Formula; Space group; Case; Method; Remark; Result; experiment
BaBeO2; R-3c; -; HSEsol; -; magnetization M 0.00 μ_B/atom; -
In2S3; I41/amd; Zn on In's site; r2SCAN, against HSE06's band edges; -; "donor level below the CBM 0.96 eV; depth of the deepest CTL from the closest band edge 0.91 eV; acceptor ionization energy ΔE_A from the valence band edge 0.91 eV; classical carrier capture barrier ΔE_b 0.07 eV; photon energy at the acceptor emission maximum 0.43 eV"; -
ordered GeTe0.25Se0.75 (10-11) surface; R3m, No. 160; -; r2SCAN+rVV10; -; specific surface energy 0.39 J/m^2; -
barium hexaboride (BaB6); Pm-3m, No. 221; (111) facet; r2SCAN+rVV10; -; specific surface energy 2.16 J/m^2; -
Rb2V(PO4)2; P-1; -; r2SCAN+U; the magnetic order is undecided; magnetization M 0.08 μ_B/atom; -
Y2Sc2O4(OH)2Se; P63/mmc, No. 194; -; G0W0 from r2SCAN (with r2SCAN's spin-orbit coupling added); -; "calculated direct bandgap E_g,dir (G0W0 with SOC) 3.25 eV; calculated energy of the minimum direct gap above E_g in G₀W₀ with SO coupling 0.00 eV"; -
Ca3CdZnAs2S2; R3m, No. 160; -; a fit to the RPA's screening (on r2SCAN's bands); -; inverse range of the dielectric screening 1.24 Å⁻¹; -
AgS2; C2/m, No. 12; -; r2SCAN+rVV10; -; "density ρ 4.49 g/cm3; energy relative to competing phases 92 meV per atom; E_coh 3.11 eV atom⁻¹; density of states at the Fermi level 0.42 per eV per atom"; -
In3Te2; P-3m1, No. 164; -; r2SCAN+rVV10; -; volume per atom 30.5 Å^3/atom; -
ZrAl; R-3m; -; r²SCAN; -; formation enthalpy -0.54 eV atom⁻¹; ZrAl (Cmcm): formation enthalpy = -106 kJ/mol (Knudsen effusion)
Sc3Al2; P42/mnm, No. 136; -; GGA-PBEsol; -; formation enthalpy -0.35 eV atom⁻¹; -
CaNiSi2 (131) surface; Cmcm, No. 63; no spin; r²SCAN; -; vacuum work function 3.86 eV; -
ordered HgSe0.25S0.75; Pmn21, No. 31; -; r2SCANh; -; volume per atom 26.6 Å^3/atom; -
Sr2ZrGeO6; R-3, No. 148; Cu interstitial; the study of a defect (r2SCAN, against HSE06's band edges); -; "defect formation energy for a midgap Fermi level, minimized over the allowed atomic chemical potentials 4.25 eV; Cu_i formation energy (E_F at midgap, elemental Cu reference) 4.25 eV"; -
Y4Ir3; I4/mmm, No. 139; -; r²SCAN; -; formation enthalpy -0.78 eV atom⁻¹; -
NiPdP4; P2/c; -; r2SCAN+rVV10; -; compression modulus 123 GPa; -
Cd4Te3Se; I-42m; -; HSE06; -; "calculated min. direct gap 1.42 eV; calculated band gap with SOC 1.17 eV; density ρ 5.60 g/cm3; energy relative to competing phases 7 meV per atom"; -
Mn5Co3B32; P2/m, No. 10; -; r²SCAN; -; "energy relative to competing phases 37 meV per atom; density of states at the Fermi level 0.17 per eV per atom"; -
IrSbPS4Cl3; P-1, No. 2; -; r2SCAN+rVV10; -; calculated min. direct gap 1.81 eV; -
Mg30SnSe32; Amm2, No. 38; -; HSE06; -; calculated energy band gap 1.10 eV; -
LuIn3O6; P-3; -; r²SCAN; -; "modulus of rigidity 69 GPa; Young's modulus of elasticity 183 GPa"; -
Cu2ZnSiSe2S2; C2, No. 5; -; r²SCAN; -; magnetization M 0.00 μ_B/atom; -
Ir4B3H (101) surface; I4/mcm, No. 140; -; GGA-PBEsol; -; specific surface energy 0.30 J/m^2; -
CsTi4W6In4; P4/mmm; -; r2SCAN+rVV10; -; magnetization M 0.00 μ_B/atom; -